At the r2SCAN+D4 level, Al₃GaP₃Sb [No. 25] (remark: doubtful) shows an average high-frequency dielectric constant of 8.712 and an isotropically averaged refractive index n(λ → ∞) of 2.952. At the SevenNet-l3i5 (machine-learned potential) level, CO2 [C2] (-2% biaxial strain in the (001) plane) shows a volume per atom of 9.3 Å³/atom. Experimentally, unstrained CO2 (Pa-3) has a volume of 14.82 Å³/atom (150 K, diffraction). According to HSE06+D3, Ga₂Mg₂S₅ [No. 164] has a volume per atom of 20.0 Å³/atom. At the hybrid DFT (HSE06) level, CuBOSe [Cc] shows a calculated band gap Eg of 2.21 eV. At the DFT (r2SCAN) level, fluorite-type strontium chloride [No. 225] (-1.2% biaxial strain parallel to (111)) (remark: without LO-TO splitting) shows a maximum zone-center phonon frequency (no LO-TO splitting) of 188 cm^-1. At the PET-OMat-S (machine-learned potential) level, Pb5SSe3Te [R3m] shows a minimum optical phonon frequency ω_min at the Γ point (imaginary modes negative) of 14.02 cm^-1. At the HISS level, AlBLi₂Se₄ [No. 82] shows a volume per atom of 20.3 Å³/atom. At the DFT (PBEsol) level, thallium niobate [No. 160] shows a static dielectric constant κ of 35.9. According to hybrid DFT (HSE06), AlPd₂Y [No. 194] (under 6 GPa pressure) has a DOS near EF (about ±0.2 eV) of 0.449 states/eV per atom. At the MACE-MPA-0 (machine-learned potential) level, CuPdSi₂ [No. 123] (remark: without LO-TO splitting) shows a maximum zone-center phonon frequency (no LO-TO splitting) of 228 cm^-1. According to TASK, Cd4Zn2STe5 [P3m1] has a direction-averaged hole mass mh (harmonic mean) of 0.335 mₑ. According to PET-MAD-S 1.6 (machine-learned potential), Ca₂CdS₂Se₂Zn [No. 5] (remark: without LO-TO splitting) has a maximum zone-center phonon frequency (no LO-TO splitting) of 287 cm^-1. At the DFT (PBEsol) level, Ag₂GeS₄Sr [No. 23] shows a volume per atom of 21.7 Å³/atom. At the optB88-vdW level, rock-salt calcium selenide [No. 225] (uniaxial [111] strain of +1.5%) shows a volume per atom of 26.5 Å³/atom. At the DFT (PBEsol) level, HgMg₂S₄Zn [No. 111] shows a calculated band gap Eg of 1.64 eV. At the DFT (PBEsol) level, Cs₂F₆RbSb [No. 146] shows an average high-frequency dielectric constant of 2.466, an isotropically averaged refractive index n(λ → ∞) of 1.570 and a ne − no of -0.017.